When BaSrCo4C4 in I422 (on the lattice of SrCaCo4C4) is calculated with r²SCAN+rVV10, the DOS within ~0.2 eV of E_F is 0.527 states/eV per atom. We ran r²SCAN+D3(BJ) on trigonal ordered Hf₀.₇₅Zr₀.₂₅Se₀.₇₅Te₁.₂₅ in P3m1 and found that its a is 3.891 Å, its unit-cell edge length c is 26.26 Å, its theoretical density is 7.242 g cm⁻³, its mean nearest-neighbour distance is 2.777 Å, its shortest Te nearest-neighbour distance is 2.862 Å and its longest Te–neighbour distance in the first coordination sphere is 2.912 Å. When orthorhombic intermetallic Ag₃Cu₃Pt in Cmcm ((100) biaxial strain, ε = +1%) is calculated with r2SCAN meta-GGA, the DOS within ~0.4 eV of E_F is 0.290 states/eV per atom, the strain energy is 1.614 meV atom⁻¹ and the average in-plane stress (σ_xx + σ_yy)/2 (tensile > 0) is 1.689 GPa. When triclinic CuFeCl₃Br in P1 is calculated with DFT (PBEsol), the a is 5.479 Å, the length of lattice vector b is 5.549 Å, the unit-cell edge length c is 6.360 Å, the theoretical density is 3.276 g cm⁻³ and the mean nearest-neighbour distance is 2.233 Å. When CuAl2-type AgIn₂ (+1.5% [110] uniaxial strain) is calculated with r2SCAN meta-GGA, the theoretical density is 8.315 g cm⁻³, the mean nearest-neighbour distance is 2.929 Å, the shortest In nearest-neighbour distance is 2.948 Å and the longest In–neighbour distance in the first coordination sphere is 3.725 Å. We ran r2SCAN meta-GGA on tetragonal ordered Ga₀.₂Al₀.₈N in I4/m (-4.5% [100] uniaxial strain, lateral dimensions fixed) and found that its hole effective mass m_h* harmonically averaged over directions is 0.645 m_0, its strain energy is 32.20 meV atom⁻¹ and its uniaxial stress σ (positive in tension) is -28.64 GPa. We ran r²SCAN+rVV10 on Pd3Ni3Ag2AuSn6 in R3 and found that its DOS within ~0.4 eV of E_F is 0.328 states/eV per atom. We ran MS-B86bl on Si4Se5O in C2/m and found that its DOS within ~0.2 eV of E_F is 0.311 states/eV per atom. When tetragonal intermetallic Ta₅Ga₃ in I4/mcm ((110) biaxial strain, ε = -0.8%) is calculated with DFT (PBEsol), the theoretical bandgap is 0.00 eV. We ran DFT (PBEsol) on monoclinic Sn₂P₃O₁₀ in Cm and found that its mean atomic volume is 12.8 Å3/atom. When monoclinic H₈NC₃Cl in P2₁/c (+2.4% [010] uniaxial strain, lateral dimensions fixed) is calculated with r2SCAN meta-GGA, the hole effective mass m_h* harmonically averaged over directions is 3.477 m_0. When monoclinic intermetallic WCuRu₃ in Cm is calculated with PET-OMat-S (machine-learned potential), the VRH shear modulus G is 108.4 GPa, the modulus of elasticity (Hill average) is 285.1 GPa, the ν_VRH is 0.315, the longitudinal acoustic velocity (polycrystalline average) is 5.529 km s⁻¹, the transverse wave speed c_T in a polycrystalline solid is 2.875 km s⁻¹ and the θ_D from elastic constants is 398.0 K. We ran HSE06 hybrid DFT on orthorhombic Ba₂PbAsBi in Cmc2₁ (in the Ba₂HgAsBi lattice) and found that its theoretical bandgap is 0.23 eV. We ran r2SCAN meta-GGA on TaNb3Co2Si4 in Cm and found that its mean atomic volume is 14.0 Å3/atom. When hexagonal Ge₂Bi₂Te₅ ((0001) biaxial strain, ε = -1.6%) is calculated with rev-vdW-DF2, the hole effective mass m_h* harmonically averaged over directions is 0.092 m_0, the strain energy is 3.794 meV atom⁻¹ and the average in-plane stress (σ_xx + σ_yy)/2 (tensile > 0) is -1.212 GPa. We ran rev-vdW-DF2 on monoclinic Ge₃SSe₃Te₂ in Cm and found that its average distance from the Ge site to its 6 nearest neighbors is 2.689 Å. We ran r2SCAN meta-GGA on tetragonal intermetallic PtNi₄ in I4/mmm (non-spin-polarized) and found that its DOS within ~0.4 eV of E_F is 1.900 states/eV per atom and its total energy minus that of the run with ferromagnetic starting moments is 102.8 meV per Ni atom. When monoclinic intermetallic Co₂Pt₂Ni₃ in C2/m (+2.4% [010] uniaxial strain, lateral dimensions fixed) is calculated with PET-OMat-S (machine-learned potential), the strain energy is 5.413 meV atom⁻¹ and the uniaxial stress σ (positive in tension) is 5.822 GPa. We ran HSE06 hybrid DFT on Au2PdIn in I4/mmm and found that its mean atomic volume is 17.6 Å3/atom. We ran rVV10 on P4SO6 in P21/c (at 1 GPa) (remark: without LO-TO splitting) and found that its highest phonon wavenumber at q = 0 (without LO–TO splitting) is 897 1/cm. We ran r2SCAN meta-GGA on orthorhombic intermetallic Ir₂PtMn in Pmmm and found that its DOS within ~0.4 eV of E_F is 0.917 states/eV per atom and its maximum site-projected spin moment is 3.612 Bohr magnetons. We ran HSE06 hybrid DFT on triclinic intermetallic In₂Ga₂Sn₃ in P1̄ and found that its mean atomic volume is 25.6 Å3/atom. We ran mBEEF on trigonal Hf₃SeTe₅ in P3m1 (remark: doubtful: it includes the strain energy of another functional's geometry) and found that its formation energy is -0.94 eV/atom. We ran PET-OMAD-S (machine-learned potential) on tetragonal Mg₂HgBN₃ in I4/mmm and found that its VRH shear modulus G is 34.95 GPa, its modulus of elasticity (Hill average) is 95.51 GPa, its single-crystal elastic constant C11 is 147.1 GPa, its single-crystal elastic constant C12 is 114.9 GPa, its single-crystal elastic constant C13 is 94.97 GPa and its single-crystal elastic constant C33 is 169.3 GPa. When KBiRu2O6 in P4/mmm is calculated with DFT (PBEsol), the compression modulus is 198 GPa. We ran MS-B86bl on CBrAs in R3m and found that its hole effective mass m_h* harmonically averaged over directions is 1.510 m_0. When monoclinic intermetallic Nb₁₀PdPt in C2/m is calculated with r²SCAN+SOC, the formation energy is -0.19 eV/atom. We ran SevenNet-l3i5 (machine-learned potential) on orthorhombic intermetallic RhAu₄ in Immm and found that its compression modulus is 147 GPa. We ran r2SCAN meta-GGA on hexagonal calcium iridium oxide (CaIrO₃) in P6₃22 and found that its mean atomic volume is 13.5 Å3/atom. Measurements on CaIrO3 (Cmcm) find a volume of 11.34 Å³/atom (diffraction). We ran SCAN on monoclinic tungsten vanadium oxide (WV₃O₈) in P2/m (applied [010]–[001] shear of +3.6%) and found that its DOS within ~0.4 eV of E_F is 0.356 states/eV per atom, its spin polarization P close to the Fermi level is 88.65 % and its maximum site-projected spin moment is 1.401 Bohr magnetons. When tetragonal intermetallic Ti₄Mg₃ in I4/mmm is calculated with WC (remark: doubtful: it includes the strain energy of another functional's geometry), the formation energy is 0.04 eV/atom. When LaLiIn5 in P4/mmm is calculated with DFT (PBEsol), the formation energy is -0.35 eV/atom.